Computed values

Mn$_3$O(CN$_2$)$_2$ (R3m) | r2SCAN meta-GGA | cell volume per atom 11.7 A^3/atom
copper(II) metaphosphate (C2/c) | r2SCAN meta-GGA | density 3.26 g/cm^3 | cohesive energy 5.03 eV atom⁻¹
Ce$_2$Co$_3$Al (R-3m) | DFT (PBE) | calculated bandgap energy 0.00 eV
L12 HfPt3 (Pm-3m) | r2SCAN meta-GGA | G 119.3 GPa | Young's modulus E 309 GPa
K$_3$ZnP$_2$H (Cm) | r2SCAN meta-GGA | formation enthalpy -0.44 eV atom⁻¹
VPO4 (I-4) | r2SCAN+U | density 2.42 g/cm^3
V5ReN4 (P-6m2) | r2SCAN meta-GGA | magnetization M 0.00 μB per atom
Dy$_4$Te$_3$S$_4$ (C2/m) | HSE06 hybrid DFT (remark: 4f levels left out) | calculated direct band gap 2.14 eV
Ba$_4$Cu$_3$TeO$_{12}$ (C2/m) | r2SCAN meta-GGA | cell volume per atom 13.4 A^3/atom
ZnBe$_3$ReN$_5$ (P2$_1$) | r2SCAN+rVV10 | calculated bandgap energy 1.91 eV
BiCdO2I (P21/m) | G0W0 with spin-orbit coupling | calculated bandgap energy 3.30 eV; vs experimental value: BiCdO2I (alloy, I4/mmm): band gap 2.52 eV (nanostructure, optical absorption edge)
lithium hexafluoroniobate (R-3) | HSE06 hybrid DFT | calculated direct band gap 7.66 eV
CuMn$_2$ScSe$_4$ (P4$_2$/nmc) | DFT (PBE) | cell volume per atom 27.8 A^3/atom
Mn$_3$Al$_2$Si$_4$ (C222) | r2SCAN meta-GGA | density 5.15 g/cm^3 | cohesive energy 4.15 eV atom⁻¹
KTlBr$_4$ (I4$_1$/a) | DFT (PBE) | calculated bandgap energy 1.61 eV
Sc(CN$_2$)Br (Pmma) | r2SCAN meta-GGA | incompressibility 35 GPa
Th7Ni3As14 (Imm2), compare: mixture | LDA against the same mixture | LDA decomposition energy (compound minus competing-phase mixture) 23 meV/atom
Ta$_2$WRh (Fm-3m) | r2SCAN meta-GGA | density 16.50 g/cm^3 | ΔE vs. competing phases 67 meV/atom | cohesive energy 7.59 eV atom⁻¹ | Fermi-level density of states 0.87 per eV per atom
Ca$_2$Mn(AsO$_4$)$_2$·2H$_2$O (P2$_1$/c) | r2SCAN+U+rVV10 | cell volume per atom 10.7 A^3/atom
CmHfTa$_3$C$_5$ (R3m) | HSE06 hybrid DFT | calculated bandgap energy 0.00 eV
lanthanum copper oxyselenide (P4/nmm) | r2SCANh | cell volume per atom 18.1 A^3/atom; vs experimental value: volume 18.19 Å³/atom (diffraction)
Sr2FeHfO6 (I-4c2) | PBE+U | magnetization M 0.40 μB per atom
Cs$_{10}$Cu$_9$Cl$_{20}$ (P-1) | r2SCAN meta-GGA | density 3.26 g/cm^3 | ΔE vs. competing phases 23 meV/atom | cohesive energy 3.22 eV atom⁻¹
TiSnS3 (P21/m) | r2SCAN+rVV10 | formation enthalpy -1.06 eV atom⁻¹
BaBOF$_3$ (P2$_1$/c) | r2SCAN meta-GGA | magnetization M 0.00 μB per atom
cubic potassium manganese chloride | PET-OMat, harmonic (on a structure that the potential relaxed and DFT didn't) | lowest zone-center optical phonon frequency (MLIP, imaginary shown as negative) 50 cm^-1 | highest zone-centre mode wavenumber from an ML force field neglecting LO/TO splitting 215 cm^-1 | MLIP-predicted frequency of the softest cell-doubling mode (negative for an unstable mode) -53 cm^-1 | most negative phonon frequency (MLIP, 0 if no imaginary modes) -53 cm^-1 | maximum phonon frequency (machine-learning potential) 285 cm^-1 | MLIP frequency of the octahedral tilting mode (imaginary modes shown as negative) -53 cm^-1
Rb$_2$FeO$_3$ (C2/c) | r2SCAN+U | cell volume per atom 16.9 A^3/atom
Lu$_3$Ru$_{11}$B$_4$ (P6/mmm) | r2SCAN meta-GGA | maximum atomic magnetic moment μ$_{max}$ 1.00 μB | volume magnetization μ$_{0M}$ 0.00 T | absolute spin polarisation at the Fermi level 0.0 % | FM stabilisation energy against the most favourable competing order -9 meV per magnetic atom
LiZrNF$_2$ (R3m) | HSE06 hybrid DFT | calculated bandgap energy 4.85 eV
Pu$_5$Nb$_2$O$_{12}$ (C2/m) | r2SCAN meta-GGA (remark: the magnetic order is undecided) | magnetization M 1.26 μB per atom
CuMoF$_8$ (P42$_1$2) | r2SCAN+U | cell volume per atom 17.9 A^3/atom
WMoTe$_4$ (Pmn2$_1$) | r2SCAN+rVV10 | formation enthalpy -0.20 eV atom⁻¹